r²SCAN predicts that hexagonal Te2TlZr (space group P63/mmc) has a mean atomic volume of 30.7 Å3/atom.
r²SCAN predicts that tetragonal AgF3Tl (space group I4/mcm) has a mean atomic volume of 16.5 Å3/atom.
r²SCAN predicts that Sr3CoON2 (space group P4/mmm) has a mean atomic volume of 18.1 Å3/atom.
r²SCAN gives monoclinic ordered PtSn0.5Si0.5 (space group P21/m) a mean atomic volume of 17.7 Å3/atom.
r²SCAN predicts that tetragonal Be3Cu5Zn2 (space group P4/mmm) has a mean atomic volume of 10.7 Å3/atom.
r²SCAN predicts that orthorhombic Ba2InO5Y (space group Ima2) has a mean atomic volume of 17.9 Å3/atom.
r²SCAN predicts that BaCaNH (space group P4/nmm) has a mean atomic volume of 20.4 Å3/atom.
GGA-PBE gives ZrPdSn (space group F-43m) a mean atomic volume of 21.8 Å3/atom. Experiment gives it a volume of 21.05 Å³/atom (diffraction).
BEEF-vdW gives MnSbO2(OH) (space group Cc) a mean atomic volume of 14.6 Å3/atom.
r²SCAN gives LaAu2Sn (space group Fm-3m) a mean atomic volume of 23.6 Å3/atom.
r²SCAN predicts that trigonal Co2H12Mg3 (space group P-3) (spin polarization neglected) has a mean atomic volume of 7.3 Å3/atom.
HSE predicts that TlAuI2 (space group I4/mcm) has a mean atomic volume of 40.3 Å3/atom.
GGA-PBE predicts that triclinic B4LaNi3Ru (space group P-1) has a mean atomic volume of 11.6 Å3/atom.
r2SCAN+rVV10 gives rhombohedral NiTeO3 (nickel tellurite) (space group R-3) a mean atomic volume of 14.2 Å3/atom.
r²SCAN predicts that RhSb2 (space group P21/c) has a mean atomic volume of 22.2 Å3/atom. Measurements on it find a volume of 21.58 Å³/atom (diffraction).
r²SCAN predicts that cubic B4CN3 (space group P-43m) has a mean atomic volume of 6.1 Å3/atom.
r²SCAN gives NaLi3Pt2Bi2 (space group I-42d) a mean atomic volume of 18.1 Å3/atom.
HSE gives NaCu3S2 (space group P-42m) a mean atomic volume of 22.2 Å3/atom.
r²SCAN gives GePH2 (space group C2) a mean atomic volume of 18.6 Å3/atom.
GGA-PBE gives rhombohedral AlNdPt2 (space group R-3m) a mean atomic volume of 18.9 Å3/atom.
r²SCAN gives rhombohedral MnN2Sr (space group R-3m) a mean atomic volume of 12.1 Å3/atom.
GGA-PBE predicts that GdRhF6 (space group R-3) has a mean atomic volume of 17.3 Å3/atom.
r2SCAN+rVV10 gives tetragonal AlRbSe2 (space group I-42d) a mean atomic volume of 29.4 Å3/atom.
r²SCAN gives tetragonal Cd6NaSr2 (space group I41/amd) a mean atomic volume of 26.7 Å3/atom.